* Ga5InP3As3 [#6], +1% uniaxial strain parallel to [001]: MS2 computed minimum direct band gap 1.057 eV
* Li2SnN2 (lithium tin nitride) [#164], +0.5% uniaxial strain parallel to [0001]: HSE06@PBE computed minimum direct band gap 3.328 eV
* ScOH [#70], external pressure of 9 GPa: DFT-PBE computed minimum direct band gap 2.114 eV
* Hf2SiN4 [#6], constrained to the Ge2SiN4 lattice: B3LYP computed minimum direct band gap 2.109 eV
* BaPbZr2O6 (barium lead zirconium oxide) [#123], -1.5% uniaxial strain parallel to [110]: rSCAN computed minimum direct band gap 3.960 eV
* Al2SbAs [P-4m2]: r2SCAN0 computed minimum direct band gap 2.216 eV
* AlBaBO3F2 [#190], -1% equibiaxial strain in (0001): PBE0@PBE computed minimum direct band gap 9.243 eV; vs expt.: unstrained AlBaBO3F2 (P-62c): optical gap 7.52 eV (UV absorption edge)
* red copper oxide (Cu2O) [#224], +1.2% equibiaxial strain in (001): DFT-PBEsol computed minimum direct band gap 0.529 eV; vs expt.: unstrained Cu2O (Pn-3m): band gap 2.2 eV (direct)